Task: estimate the HSE06 hybrid DFT result for V2MoO8 in P21/m.
Answer: theoretical band gap E_g 3.05 eV

Q: What does r²SCAN+U give for orthorhombic Fe1 O4 P1 in C222₁?
A: The V/N is 15.5 Å^3/atom.
Experimentally, Fe1 O4 P1 (P3121) has a volume of 13.66 Å³/atom (293 K, diffraction).

Q: What does r2SCAN meta-GGA give for orthorhombic O1 Zn3 in P222₁?
A: The net magnetization is 0.00 μB/atom.

Q: What does r²SCAN+U give for monoclinic Cr2 O5 V1 in P2₁/c?
A: The enthalpy of formation is -2.38 eV per atom.

Q: What does r²SCAN+U give for orthorhombic Cd3 Cu2 O5 in Immm?
A: The net magnetization is 0.00 μB/atom.

Task: estimate the r2SCAN meta-GGA result for NiBe3O in P-4m2 (remark: the magnetic order is undecided).
Answer: largest atomic magnetic moment 0.35 Bohr magnetons, μ_0M 0.13 T, unsigned degree of spin polarisation at E_F 49 % and ferromagnetic stabilization energy relative to the lowest competing magnetic order -0.1 meV per magnetic atom

Task: estimate the r²SCAN+rVV10 result for tetragonal In2 Ni1 Sb3 in I4cm.
Answer: V/N 24.4 Å^3/atom

Q: What does r2SCAN meta-GGA give for orthorhombic Fe4 Ni2 Pt1 in Cmmm?
A: The largest atomic magnetic moment is 3.04 Bohr magnetons, the μ_0M is 1.84 T, the unsigned degree of spin polarisation at E_F is 62 % and the ferromagnetic stabilization energy relative to the lowest competing magnetic order is 21 meV per magnetic atom.

Q: What does HSE06 hybrid DFT give for Be15SiB2C6 in Pmmn?
A: The theoretical band gap E_g is 0.69 eV.

Task: estimate the r²SCAN+rVV10 result for monoclinic P2 Pd1 Re1 in C2/m.
Answer: enthalpy of formation -0.42 eV per atom

Q: What does r²SCAN+rVV10 give for triclinic Ge1 Te4 Tm2 in P1?
A: The ρ_calc is 6.96 g/cm³ and the energy above the lowest-energy combination of other phases is 19 meV/atom.

Q: What does GGA-PBEsol give for Ti4Mo in I4/m?
A: The ρ_calc is 5.89 g/cm³, the energy above the lowest-energy combination of other phases is 21 meV/atom and the density of states at the Fermi level is 1.60 per eV per atom.

Task: estimate the r²SCAN+U+rVV10 result for tetragonal As2 Fe1 O4 in P4₂/mbc.
Answer: G 24.8 GPa and Young's modulus of elasticity 66.1 GPa

Q: What does r2SCAN meta-GGA give for monoclinic Si1 Ta7 in C2/m?
A: The enthalpy of formation is -0.23 eV per atom.

Task: estimate the r2SCAN meta-GGA result for orthorhombic In1 Pt1 Y1 in Pnma.
Answer: G 27 GPa and Young's modulus of elasticity 75 GPa

Q: What does r2SCAN meta-GGA give for tetragonal As1 Cu1 Ge1 Hf1 in P4/nmm?
A: The theoretical band gap E_g is 0.00 eV.

Task: estimate the r²SCAN+rVV10 result for monoclinic As2 Au2 Ni1 in P2/m.
Answer: enthalpy of formation -0.15 eV per atom

Task: estimate the r2SCAN meta-GGA result for Be2AlGe2N5 in C2221.
Answer: enthalpy of formation -0.92 eV per atom

Q: What does r2SCAN meta-GGA give for cubic As2 Be3 in Ia3̄?
A: The ρ_calc is 3.95 g/cm³, the energy above the lowest-energy combination of other phases is 41 meV/atom and the cohesive energy per atom is 3.57 eV per atom.

Q: What does r²SCAN+U give for trigonal Fe2 Mg3 Ni3 O9 in P31m?
A: The V/N is 9.7 Å^3/atom.

Q: What does r2SCAN meta-GGA give for monoclinic Rh1 V4 in C2/m?
A: The G is 85 GPa and the Young's modulus of elasticity is 227 GPa.

Task: estimate the r2SCAN meta-GGA result for orthorhombic B7 Fe2 in Pbam.
Answer: ρ_calc 4.83 g/cm³, energy above the lowest-energy combination of other phases 15 meV/atom, cohesive energy per atom 5.95 eV per atom and density of states at the Fermi level 0.17 per eV per atom

Task: estimate the r²SCAN+rVV10 result for tetragonal In2 O7 W1 in I4/m.
Answer: largest atomic magnetic moment 0.58 Bohr magnetons, μ_0M 0.00 T and ferromagnetic stabilization energy relative to the lowest competing magnetic order -1 meV per magnetic atom

Task: estimate the r²SCAN+rVV10 result for monoclinic La1 Ni1 S5 Y1 in C2/m (remark: the magnetic order is undecided).
Answer: largest atomic magnetic moment 1.38 Bohr magnetons, μ_0M 0.00 T, unsigned degree of spin polarisation at E_F 0.00 % and ferromagnetic stabilization energy relative to the lowest competing magnetic order -85 meV per magnetic atom

Q: What does r2SCAN meta-GGA give for Zr2AgB3 in P-3m1 (plane: (0 0 1), along: 1 0 0)?
A: The ideal shear strength on the (001) plane along the a axis is 3.7 GPa and the shear strain at peak stress is 6 %.

Q: What does r²SCAN+rVV10 give for TcClF3 in P21/c?
A: The enthalpy of formation is -2.03 eV per atom.

Task: estimate the r²SCAN+U result for monoclinic Al1 As1 Fe6 O20 Ti4 in C2.
Answer: largest atomic magnetic moment 3.89 Bohr magnetons, μ_0M 0.00 T and ferromagnetic stabilization energy relative to the lowest competing magnetic order -47 meV per magnetic atom

Q: What does G0W0@HSE06 with spin-orbit coupling give for Bi2PoTe2 in C2/m?
A: The E_inv (G0W0, negative for inverted bands) is -0.44 eV, the G0W0 class margin is 0.44 eV and the lasting inversion energy from one-shot GW is -0.44 eV.

Q: What does r²SCAN+rVV10 give for monoclinic In2 Si1 Te5 in P2₁?
A: The ρ_calc is 5.41 g/cm³, the energy above the lowest-energy combination of other phases is 49 meV/atom and the cohesive energy per atom is 3.10 eV per atom.

Q: What does r²SCAN+rVV10 give for orthorhombic Ca5 P3 in Cmcm?
A: The V/N is 33.0 Å^3/atom.

Q: What does r²SCAN+rVV10 give for Ga2TiS5 in P21/c?
A: The net magnetization is 0.00 μB/atom.

Task: estimate the r²SCAN+U result for rhombohedral Mg1 Mn1 O6 Tc2 in R3 (remark: the magnetic order is undecided).
Answer: largest atomic magnetic moment 4.07 Bohr magnetons, μ_0M 0.00 T and ferromagnetic stabilization energy relative to the lowest competing magnetic order -132 meV per magnetic atom